Simulation summary

According to PET-OMat-S (machine-learned potential), BaSrBi [Imm2] (-3.6% biaxial strain in the (100) plane) has a cell volume per atom of 41 Å³/atom. Experiment gives unstrained LiCrS2 (P-3m1) a volume of 15.57 Å³/atom (diffraction). According to PBEsol, LiCrS2 [C2/m] (+1.6% biaxial strain in the (001) plane) has a cell volume per atom of 15 Å³/atom. At the GFN1-xTB (tight binding) level, ZrTi3O8 [P-4m2] (-1.2% equibiaxial strain in (001)) shows a cell volume per atom of 11 Å³/atom. According to PBEsol, HfTiN2 [P4/mmm] (uniaxially strained by -1.6% along [110]) has a cell volume per atom of 10 Å³/atom.